crystal & space group & system & method & remark & result & measured \\
\hline
ZrMoN$_{2}$ & No. 164 & - & DFT (PBE) & - & formation energy from the elements -0.84 eV per atom & - \\
Ta$_{3}$CN$_{2}$ & No. 155 & - & DFT-LDA & - & mass per unit volume 15.09 g cm⁻³; avg. NN distance r$_{NN}$ 2.216 Å; lattice constant a 5.100 Å; unit-cell parameter c 8.542 Å; mean bond length between the Ta site and its 6 nearest neighbours 2.217 Å & - \\
NaFe$_{4}$Sb$_{12}$ skutterudite & - & +1.5% isotropic strain within the (001) plane & SevenNet-l3i5 (machine-learned potential) & - & average volume per atom 23.4 Å^3/atom & - \\
Cr$_{2}$OSeCl$_{2}$ & No. 25 & - & rev-vdW-DF2 & - & average volume per atom 18.6 Å^3/atom & - \\
tetragonal PbTiO3 & P4mm & +1% uniaxial strain along [001] & DFT (PBEsol) & - & lattice constant a 3.867 Å; unit-cell parameter c 4.248 Å; mass per unit volume 7.923 g cm⁻³; avg. NN distance r$_{NN}$ 1.994 Å; minimum first-shell coordination distance d$_{min}$ of Pb 2.491 Å; maximum distance from Pb to its first-shell neighbors 2.786 Å & unstrained PbTiO3 (perovskite, P4mm): density 8.014 g/cm³ (from unit-cell volume); unstrained PbTiO3 (tetragonal perovskite, P4mm): a = 3.904, c = 4.152 Å (300 K) \\
SOD-MgO & - & -3% biaxial strain in (001), no Poisson relaxation & DFT (PBE) & without LO-TO splitting & highest phonon wavenumber at q = 0 (without LO–TO splitting) 745 1/cm & unstrained MgO (rocksalt, Fm-3m): highest zone-centre phonon 396 cm⁻¹ (single crystal, 300 K, infrared spectroscopic ellipsometry) \\
CoAgSi$_{2}$ & No. 26 & -1% isotropic strain within the (100) plane & MACE-MPA-0 (machine-learned potential) & doubtful: it relaxed to a cell whose proportions differ from the given one's by over 8% & strain energy 0.825 meV per atom; avg. in-plane stress (+ = tension) -0.964 GPa & - \\
Y2HfTiO7 & C2/m & C2/m order with 0% unlike pairs & HSEsol & - & computed band gap E$_{g}$ 5.35 eV & - \\
KLiSnN2 & P-4m2, #115 & -0.5% biaxial strain in the (100) plane & r2SCAN meta-GGA & - & average volume per atom 17.0 Å^3/atom & - \\
AgInCl4 & C2/m & +0.75% biaxial strain in the (100) plane & DFT-LDA & without LO-TO splitting & highest phonon wavenumber at q = 0 (without LO–TO splitting) 291 1/cm & - \\
cubic CaVO3 & Pm-3m & at 3 GPa & r2SCAN meta-GGA & doubtful & highest spin moment of any atom 0.923 μ_B & - \\
Cr3Si-type V$_{3}$Pt & - & - & RPBE & - & density of states within about 0.2 eV of the Fermi energy 1.390 states/eV per atom & - \\
In$_{3}$Na$_{5}$O$_{4}$ & No. 25 & uniaxially strained by +1% along [010], zero transverse strain & revPBE & doubtful & density of states within about 0.4 eV of the Fermi energy 0.125 states/eV per atom & - \\
Cu2NiPbS4 & I-4 & - & DFT (PBEsol) & - & bulk modulus B$_{0}$ 78 GPa & - \\
Hf$_{3}$NiSi$_{4}$ & No. 6 & +0.75% isotropic strain within the (010) plane & DFT (PBE) & - & density of states within about 0.2 eV of the Fermi energy 0.519 states/eV per atom & - \\
CoCrGe$_{2}$ & No. 4 & - & DFT (PBE) & - & magnetization M 0.22 Bohr magnetons per atom & - \\
NaWO$_{3}$ & No. 221 & - & SevenNet-l3i5 (machine-learned potential) & - & average volume per atom 12.5 Å^3/atom & volume 11.50 Å³/atom (diffraction) \\
NaLiBa2Pd2H6 & P-3m1 & - & DFT (PBE) & - & formation energy from the elements -0.44 eV per atom & - \\
NiSi$_{2}$ & No. 225 & - & PET-MAD-S 1.6 (machine-learned potential) & - & arithmetic mean of the Voigt and Reuss shear moduli 85.74 GPa; Hill-averaged Young's modulus 219.6 GPa; C$_{11}$ 262.4 GPa; C$_{12}$ 119.2 GPa; C$_{44}$ 96.71 GPa & - \\
LaYB4C4 & P4/m & - & MS2 & - & density of states within about 0.2 eV of the Fermi energy 0.189 states/eV per atom & - \\
MnVAsP & P3m1 & at 1.5 GPa & optB86b-vdW & - & magnetization M 0.38 Bohr magnetons per atom & - \\
Ti$_{2}$GeO$_{6}$ & No. 21 & under uniaxial strain of +1.2% in the [100] direction & CHGNet 0.3.0 (machine-learned potential) & - & strain energy 0.285 meV per atom; uniaxial stress σ (positive in tension) 0.395 GPa & - \\
MgSnS$_{2}$ & - & nanosheet, uniaxial strain of +4% parallel to the shortest primitive vector, no Poisson relaxation & HSE06@PBE & doubtful & ionization potential 6.61 eV & - \\
Sr2CaMoO6 & Fm-3m & at 4.5 GPa & r2SCAN meta-GGA & - & average volume per atom 13.7 Å^3/atom & Sr2CaMoO6 (P21/c) at ambient pressure: volume 13.79 Å³/atom (diffraction) \\